Simulation summary

L10 PtFe (#123) | PBE | DOS within ~0.4 eV of EF: 0.758 states/eV per atom | DOS spin polarization near EF: -40.85 % | maximum atom-resolved spin moment: 2.944 Bohr magnetons; vs observed: ordered moment 2.8 μB (for Fe, by neutron diffraction, on a bulk sample)
CsVBr₃ (#194) | RPBE (remark: not the ground state) | calculated E_gap: 0.73 eV
GeC, 2D slab | HSE06 | CBM depth below vacuum: 2.38 eV
NaAgAuAs (#38), (1,1) superlattice | PBE | atomic volume: 20.5 Å³/atom
GaTe, 2D slab, bilayer, 180° twist, Te above a hollow site | LDA | E_vac − E_VBM: 5.05 eV
Hf₄CN₃ (#12) | LDA | DOS within ~0.4 eV of EF: 0.264 states/eV per atom
CsLaHfZrO₆ (#38), (2,2) superlattice | PBE | mean nearest-neighbour (NN) distance of hafnium for a coordination number of 6: 2.115 Å
Al₂SeS, 2D slab | LDA | E_vac − E_VBM: 5.98 eV
Y₂GaN₃ (#164) | PET-OMAD-S (machine-learned potential) | GH: 38.90 GPa | isotropic Young's modulus in the Voigt–Reuss–Hill (VRH) scheme: 108.5 GPa | elastic stiffness c11: 281.6 GPa | elastic stiffness c12: 144.6 GPa | elastic stiffness c13: 94.69 GPa | elastic stiffness c33: 317.0 GPa
WMoCSi (#156) | r2SCAN | E_f: -0.04 eV atom⁻¹
ZrTiCl₈ (#3), (1,1) superlattice | vdW-DF-cx (remark: doubtful) | mh* (harmonic average over directions): 1.878 m₀
InSe, 2D slab, bilayer, 0° twist, Se at the hollow site | PBE+D3(BJ) | E_vac − E_VBM: 5.63 eV
FeCoPd (#156) | PBEsol | DOS within ~0.4 eV of EF: 1.182 states/eV per atom | DOS spin polarization near EF: -57.93 % | maximum atom-resolved spin moment: 2.689 Bohr magnetons
HfTiC₂ (#123) | PBEsol | ρ: 9.314 g/cm³ | mean nearest-neighbour distance: 2.230 Å | cell length a: 3.164 Å | unit-cell edge length c: 4.460 Å | mean nearest-neighbour (NN) distance of carbon for a coordination number of 2: 2.230 Å
Li₂Al₃Ag₃ (#59), (2,2) superlattice | optB86b-vdW (remark: doubtful: it includes the strain energy of another functional's geometry) | E_f: -0.16 eV atom⁻¹
SnBiSbTe₄, 2D slab, parallel-stacked bilayer with Te directly above non-interfacial Te | rVV10 | cell length a: 4.456 Å | mean nearest-neighbour distance: 3.137 Å | thickness d from the bottommost to the topmost atom: 25.44 Å | center-to-center interlayer distance: 14.11 Å
CsLaZr2O6 (Amm2) | r2SCAN | E_f: -3.43 eV atom⁻¹
Hf₂PtGa (#47) | LDA (remark: doubtful: it includes the strain energy of another functional's geometry) | E_f: -0.68 eV atom⁻¹
Ir | rSCAN | atomic volume: 14.3 Å³/atom; vs observed: volume 14.15 Å³/atom (diffraction)
CoPtNi₂Cu₂ (#156), (2,2) superlattice | PBEsol | E_f: 0.06 eV atom⁻¹
CdZnSSe (#156) | r2SCAN | ρ: 4.982 g/cm³ | mean nearest-neighbour distance: 2.417 Å | cell length a: 4.074 Å | unit-cell edge length c: 6.696 Å | mean nearest-neighbour (NN) distance of cadmium for a coordination number of 4: 2.558 Å
V₂SSeTe₂ (#156) | PBE+D3(BJ) | DOS within ~0.4 eV of EF: 0.579 states/eV per atom | DOS spin polarization near EF: -22.78 % | maximum atom-resolved spin moment: 0.726 Bohr magnetons
CuAuAgIn (#123), (2,2) superlattice | WC | DOS within ~0.4 eV of EF: 0.267 states/eV per atom
AlAs | PBEsol | GH: 39.38 GPa | isotropic Young's modulus in the Voigt–Reuss–Hill (VRH) scheme: 100.0 GPa | elastic stiffness c11: 107.8 GPa | elastic stiffness c12: 54.57 GPa | elastic stiffness c44: 51.23 GPa; vs observed: shear modulus 42.4 GPa, Young's modulus 116 GPa, C11 120.5 GPa (cubic, 298 K), C12 57 GPa, C44 57.2 GPa (zinc blende, 300 K)